DFT results

[r2SCAN+rVV10] CsTa(PO4)2 [P-3]: calculated bandgap energy = 4.2 eV
[DFT (r2SCAN)] IrNi8 [I4/mmm, tetragonal]: calculated bandgap energy = 0.0 eV
[r2SCANh] rocksaline MoMgN2: calculated bandgap energy = 1.3 eV
[DFT (r2SCAN)] KH2AsO4 [Fdd2]: calculated bandgap energy = 4.8 eV
[hybrid DFT (HSE06)] CdZnTeS [R3m]: calculated bandgap energy = 1.5 eV
[an optimally tuned hybrid with spin-orbit coupling] Ag2CdSiS4 [Pc]: calculated bandgap energy = 3.1 eV [observed: Ag2CdSiS4 (Pmn21): band gap 2.56 eV (powder, diffuse reflectance)]
[DFT (r2SCAN)] Ti6Ni7Al16 [Fm-3m]: calculated bandgap energy = 0.0 eV
[r2SCAN+U] CaLaCrTiO6 [Pc]: calculated bandgap energy = 2.4 eV